DFT results

r2SCAN predicts that SmPdAl [Pnma] has a volumetric mass density of 7.65 g cm⁻³, a signed distance to the hull of all other phases (positive above) of -46 meV per atom and a density of states at the Fermi energy of 0.47 per eV per atom.
r²SCAN+rVV10 predicts that chromium(II) orthosilicate [Fddd] has a largest local moment of 2.87 Bohr magnetons, a saturation magnetisation μ_0M_s of 0.00 T and an energy by which FM order is favored over the best competing order of -233 meV per magnetic atom.
HSE06 gives CaFe2O4-type CaCo$_{2}$O$_{4}$ a calculated direct gap E$_{g}$^dir of 3.56 eV.
r2SCAN gives Hf2AlC MAX phase [P63/mmc] a bulk modulus B$_{0}$ of 145 GPa.
r²SCAN+rVV10 predicts that BaPd$_{3}$Sb$_{2}$ [C2/m] has a formation energy from the elements of -0.75 eV per atom.
r2SCAN predicts that N$_{4}$ScZr$_{4}$ [I4/m] has a volumetric mass density of 6.41 g cm⁻³, a signed distance to the hull of all other phases (positive above) of 44 meV per atom, a crystal binding energy relative to isolated atoms of 6.88 eV per atom and a density of states at the Fermi energy of 0.37 per eV per atom.
r2SCAN predicts that the (0 0 1) surface plane of AsIn$_{2}$Pt$_{8}$ [P4/mmm] has an E$_{vac}$ − E$_{F}$ of 5.30 eV.
Boltzmann equation in r²SCAN gives GaAl2N3 [Cm] a wave-like tunneling fraction of the lattice thermal conductivity at 300 K from the Boltzmann transport equation with r2SCAN of 0.10 %, a κ$_{L}$ anisotropy (max/min) at 300 K from the r²SCAN phonon BTE of 1.47, a lattice contribution to the thermal conductivity along the least conducting axis at 300 K, calculated by solving the BTE with the r²SCAN functional of 105.82 W/m-K, an average phonon linewidth-to-frequency ratio at 300 K from the Boltzmann transport equation with r2SCAN of 0.26 %, a mean κ$_{lat}$ at T = 300 K obtained by solving the phonon Boltzmann equation with r2SCAN force constants of 129.22 W/m-K and an average lattice thermal conductivity at 300 K for a grain size of 20 nm (r2SCAN) of 14.38 W/m-K.
HSE06 with spin-orbit coupling where it matters, at 300 K gives Ga$_{2}$GeSe [I$\bar{4}$2d] a HSE06 electron DOS mass of 0.07 m_0.
r²SCAN+rVV10 gives NaInCl3 [R3] a maximum acousto-optic figure of merit M$_{2}$ for longitudinal waves of 21.70 10⁻¹⁵ s³/kg, a max. Brillouin FOM (n⁷p²/ρv) of 378.2 10⁻⁹ m² s/kg, a pressure derivative of the average refractive index (dn/dP) of 25.35 10⁻³ per GPa and a maximum stress-optic constant C of 33.15 per TPa.
Boltzmann transport at a constant relaxation time (r²SCAN's bands fitted to HSE06's, with spin-orbit coupling) predicts that BaS$_{2}$Zn [Pnma] (temperature: 600, bands: hse06, doping: 19) has a Seebeck coefficient at 600 K and an electron concentration of 10¹⁹ cm⁻³ in the constant relaxation time approximation of -293 uV/K, an electron conductivity effective mass at 600 K and a carrier concentration of 10¹⁹ cm⁻³ of 0.46 m_0, an electron Fermi-surface complexity factor (carrier density 10¹⁹ cm⁻³, T = 600 K) of 1.1, a power factor S²σ at optimal electron doping at 600 K for a relaxation time of 10 fs of 8.9 μW/(cm K²), a maximum n-type power factor along the best axis at 600 K (τ = 10 fs) of 14.9 μW/(cm K²) and a peak σS² along the most favorable axis relative to σS² along the least favorable axis at equal n-type doping (600 K) of 4.5.
r2SCAN gives Ni3Au4 [I4/mmm] an atomic volume of 14.5 Å³ per atom.
HSEsol gives strontium pyroantimonate weberite a calculated direct gap E$_{g}$^dir of 3.88 eV, a volumetric mass density of 6.04 g cm⁻³ and a signed distance to the hull of all other phases (positive above) of -53 meV per atom.
Experimentally, Cr3Ge (Pm-3n) has a band gap of 0 eV (A15, a metal, no gap). r2SCAN gives Cr$_{3}$Ge [Pm$\bar{3}$n] a calculated electronic band gap of 0.00 eV.
PBEsol predicts that the (1 0 0) surface plane of GeTa [P2$_{1}$3] has a surface energy per unit area of 2.14 J/m².
r2SCAN gives the (10-14) surface of Nb3O [R-3c] an E$_{vac}$ − E$_{F}$ of 3.63 eV.
r²SCAN+rVV10 gives AgAs$_{2}$Ga$_{3}$Te$_{2}$ [P$\bar{4}$m2] a shear modulus of 26 GPa and a modulus of elasticity of 68 GPa.
PBEsol gives Nb3Cr3N [Fd-3m] a total magnetic moment per atom of 0.00 Bohr magnetons per atom.
DD-r²SCANH with spin-orbit coupling predicts that Ba$_{2}$S$_{4}$Zr [I4/mmm] has a calculated electronic band gap of 1.79 eV.
r2SCAN gives Ga4AsP3 [P-43m] a shear modulus of 55 GPa and a modulus of elasticity of 136 GPa.
r²SCAN+DMFT at 600 K with a fixed double counting predicts that AlCo$_{2}$Fe$_{2}$ [R$\bar{3}$m] has a visible light transmittance of a 10 nm metal film (DMFT) of 22 %, a PM-phase bandgap E$_{g}$ in the DMFT calculation of optical spectra of 0.0 eV, a conductivity spectral weight from 0 to 0.5 eV in DMFT, normalised to its band-theory value of 56 %, a DMFT-calculated linear absorption coefficient for 5000 nm light of 27.5 per μm, a 5000 nm optical reflectivity within DMFT of 83 % and a DMFT solar absorptance of a flat surface of 36 %.
Boltzmann equation in r²SCAN+rVV10, with S's mass set to 79 gives hexagonal zinc indium sulfide [P$\bar{3}$m1] (temperature: 300, mass of: S, mass: 79.0) an orientation-averaged phonon thermal conductivity at 300 K from the Boltzmann transport equation using r²SCAN and a modified mass for one element of 3.47 W/m-K, a maximum directional κ$_{L}$ at 300 K from the r2SCAN phonon Boltzmann transport equation with one element's mass modified of 4.88 W/m-K, a lattice thermal conductivity along the least conductive direction at 300 K (BTE, r2SCAN, one element's atomic mass modified) of 0.66 W/m-K, a lattice thermal conductivity anisotropy κ$_{max}$/κ$_{min}$ at 300 K with one element's mass changed (BTE, r2SCAN) of 7.41, a r2SCAN BTE isotope-pure κ$_{ph}$ at T = 300 K, averaged over directions, with one element assigned a different mass of 3.50 W/m-K and a mean relative phonon linewidth at 300 K (BTE, r2SCAN, one element's mass changed) of 4.74 %.
In experiments on MnCr2O4 (Fd-3m), the band gap is 2.5 eV (single crystal, 10 K, optical conductivity onset from reflectivity). HSE06 predicts that MnCr2O4 [Fd-3m] has a calculated electronic band gap of 3.82 eV.
r2SCAN predicts that AsMnNi$_{6}$ [Fm$\bar{3}$m] has a largest local moment of 3.56 Bohr magnetons, a saturation magnetisation μ_0M_s of 0.89 T, a magnitude of the spin polarization at the Fermi level of 25 % and an energy by which FM order is favored over the best competing order of 33 meV per magnetic atom.